Simulation summary

| Formula | Symmetry | System | Method | Remark | Result | observed |
|---|---|---|---|---|---|---|
| In2AlP2As | P3m1 | - | SevenNet-0 (machine-learned potential) | - | formation energy -0.3 eV/atom | - |
| Te2MoS9 | Cmmm | - | PBE | - | mean density of states in a window of roughly ±0.4 eV centred on E_F 0.620 states/eV per atom | - |
| Na2CuClBr2 | P3m1 | - | PBEsol | - | calculated direct band gap 1.447 eV | - |
| MgAl2 | Cmmm | - | PBEsol | doubtful: it includes the strain energy of another functional's geometry | energy difference ΔE with respect to the I4/mmm ordered configuration -7.418 meV/atom | - |
| Mn2PI | Cm | - | PBE | - | magnetization M 0.0 Bohr magnetons per atom | - |
| B2AlSb3 | P3m1 | - | PBE | doubtful: it includes the strain energy of another functional's geometry | formation energy 0.3 eV/atom | - |
| Ge2Sn | P3m1 | -0.75% (0001) biaxial strain | PBE | - | cell volume per atom 28 Å³/atom | - |
| Zr4AlN3 | P63/mmc | keeping the Ti4AlN3 lattice | PET-MAD-S 1.6 (machine-learned potential) | without LO-TO splitting | highest-frequency Γ mode without LO–TO splitting 720 cm^-1 | - |
| zinc-blende InAs | F-43m | - | GFN1-xTB (tight binding) | - | VRH shear modulus G 13.85 GPa; E_VRH 38.16 GPa; elastic stiffness coefficient c11 63.30 GPa; elastic stiffness coefficient c12 46.28 GPa; elastic stiffness coefficient c44 19.20 GPa; Voigt-Reuss-Hill Poisson ratio ν_VRH 0.378 | shear modulus = 31.4 GPa (zincblende, isotropic polycrystal average), Young's modulus = 74 GPa, C11 = 83.3 GPa (single crystal, 300 K), C12 = 45.26 GPa (single crystal, 293 K), C44 = 39.5 GPa (zincblende), Poisson's ratio = 0.3 |
| VNi5Co4 | P4/mmm | - | PET-OMat-S (machine-learned potential) | - | elastic stiffness coefficient c11 159.2 GPa; elastic stiffness coefficient c12 251.7 GPa; elastic stiffness coefficient c13 138.3 GPa; elastic stiffness coefficient c33 319.5 GPa; elastic stiffness coefficient c44 104.3 GPa | - |
| SiSSe | P3m1 | +2.25% shear deformation between [1-100] and [0001] | r2SCAN0 | - | calculated direct band gap 3.105 eV | - |
| niobium(V) oxychloride | P-421m | uniaxial [100] strain of +3.6%, laterally clamped | rev-vdW-DF2 | doubtful: the differences between the cells may be largely numerical noise or rounding | CBM effective mass 6.03 m0 | - |
| Fe2SSe | P-6m2 | at 4 gigapascals | r2SCAN | - | mean density of states in a window of roughly ±0.2 eV centred on E_F 0.838 states/eV per atom; average v_F 2.802 10⁵ m/s | - |
| YGa2N3 | P-3m1 | - | PBE | - | Debye temperature from elastic constants 495.0 K | - |
| tetragonal perovskite SRO | I4/mcm | -1.2% (001) biaxial strain | MACE-MPA-0 (machine-learned potential) | - | strain energy 1.979 meV/atom; mean biaxial stress (tension positive) -2.138 GPa | - |
| In4Ga2N3As3 | Cm | - | PET-MAD-S 1.6 (machine-learned potential) | - | VRH shear modulus G 38.81 GPa; E_VRH 101.9 GPa; Voigt-Reuss-Hill Poisson ratio ν_VRH 0.313; H_V (empirical estimate) 5.861 GPa; longitudinal wave velocity of the polycrystalline aggregate 4.819 km s⁻¹; aggregate shear-wave velocity V_S 2.515 km s⁻¹ | - |
| TaNbC2 | Pmm2 | - | optB86b-vdW | doubtful: it includes the strain energy of another functional's geometry | formation energy -0.3 eV/atom | - |
| InGaO3 | R32 | - | LDA | - | calculated direct band gap 1.828 eV | InGaO3 (β-Ga2O3 type, C2/m): band gap = 3.3 eV (approximate) |
| Fe4Ni2C | Fd-3m | - | PBE | - | largest atomic spin magnetic moment 2.700 μB | - |
| NbNiCo2 | P4/mmm | - | LDA | - | mean density of states in a window of roughly ±0.2 eV centred on E_F 0.966 states/eV per atom; average v_F 2.054 10⁵ m/s; degree of spin polarisation around E_F -13.10 %; largest atomic spin magnetic moment 0.147 μB | - |
| ScTaS2 | P-3m1 | +4.5% (11-20) biaxial strain | r2SCAN | - | calculated E_g 0.0 eV | - |
| GeSc2Te4 | - | atomically thin sheet | HSE03 | doubtful: the k-mesh, or the interpolation on it, may be too coarse | WF 4.8 eV | - |
| TiNbO4 | P21 | - | PBE | - | formation energy -2.8 eV/atom | - |
| GeSb2SeTe3 | - | atomically thin sheet, uniaxially strained in-plane by +1.2%, normal to a shortest lattice vector | PBE0@PBE | doubtful | valence band maximum below the vacuum level 6.1 eV | - |
| cubic titania | Fm-3m | - | PBEsol | - | bulk elastic modulus 274 GPa | TiO2 (rutile, P42/mnm): bulk modulus = 215 GPa |
| TiTaRu2 | P4/mmm | - | PBE | - | mean density of states in a window of roughly ±0.2 eV centred on E_F 0.822 states/eV per atom; average v_F 3.305 10⁵ m/s; VRH shear modulus G 78.67 GPa; E_VRH 212.0 GPa; elastic stiffness coefficient c11 348.3 GPa; elastic stiffness coefficient c12 141.6 GPa | - |
| Al2NP | R3m | - | PBEsol | - | cell parameter a 3.445 angstrom; lattice parameter c 17.44 angstrom; D_calc 2.749 g/cm³; average distance from each atom to its closest neighbor 2.027 angstrom; shortest center-to-vertex distance in the Al coordination polyhedron 1.901 angstrom; largest Al–ligand distance in the first coordination shell 2.054 angstrom | - |
| SnO2 | I4/m | - | SevenNet-0 (machine-learned potential) | - | cell volume per atom 14 Å³/atom | SnO2 (P42/mnm): volume = 11.92 Å³/atom (diffraction) |
| HfZr2TiO8 | C222 | under uniaxial strain of -3% in the [100] direction | r2SCAN | - | largest Hf–ligand distance in the first coordination shell 2.082 angstrom; mean strain normal to the load axis 1.263 % | - |
| LiBSe2 | Cm | at 5 gigapascals | PBEsol | - | cell volume per atom 17 Å³/atom | - |
| CdZrO2Br2 | P4mm | at 1 gigapascals | LDA | doubtful | harmonic mean of the directional hole effective masses 1.316 m0 | - |
| Cs2LiGaCl6 | Fm-3m | - | PBE | without LO-TO splitting | highest-frequency Γ mode without LO–TO splitting 259 cm^-1 | - |